* Cd2SiO4 (space group Pbam), (010) surface, 4.9 Å film: DFT (PBE) nearest-neighbor distance averaged over all atoms 1.921 Å, distance between the top and bottom atomic planes of the slab 3.072 Å, shortest interatomic distance 1.772 Å
* D022 TaGa₃: DFT (PBEsol) DOS within ~0.2 eV of E_F 0.193 states/eV per atom
* ordered In₀.₅Ga₀.₅Sb₀.₅As₀.₅(112̄0) (space group R3m, no. 160), film thickness 10.8 Å: DFT-LDA computed direct band gap 0.468 eV
* Ta₂MoReS₈ (space group Cm, no. 8): PBE+D3(BJ) heat of formation -1.0 eV atom⁻¹
* alpha-Sr₂CrO₄: WC DOS within ~0.2 eV of E_F 0.394 states/eV per atom, spin polarisation of the electronic states near the Fermi level 95.72 %, largest atomic spin magnetic moment 1.691 μ_B
* 3R-tungsten disulphide: DFT-LDA V/N 17 Å^3/atom [measured: volume = 17.74 Å³/atom (diffraction)]
* ordered In₀.₂₅Ga₀.₇₅Te (space group P3m1, no. 156), Zn incorporated on the In sublattice (ZnIn), on 1 of 4 sublattice sites: rev-vdW-DF2 DOS within ~0.4 eV of E_F 0.113 states/eV per atom
* ZrS2, As substituting for S in a sheet, under +1% of biaxial strain in its plane, 12.5% As: DFT (r2SCAN) (remark: doubtful: the moment doesn't fit the electron count, so bands are partly filled on this k-mesh) total spin magnetic moment of the cell 0.750 μ_B, largest atomic spin magnetic moment 0.177 μ_B
* Sr2HfSnO6 (space group I4/m): r²SCAN+D3(BJ) computed direct band gap 5.083 eV
* Ta2Si (space group I4/mcm), Sn substituting for Ta, 1 in 16: DFT (r2SCAN) DOS within ~0.4 eV of E_F 0.518 states/eV per atom
* Na₆AuCuO₄ (space group Cmmm, no. 65): DFT (PBE) a 13.47 Å, b-axis length 13.86 Å, c 4.628 Å
* stannic oxide(100) (space group P4₂/nmc, no. 137), film thickness 14.4 Å: DFT-LDA electron affinity χ 6.8 eV [measured: SnO2 (P42/mnm): electron affinity = 4.8 eV]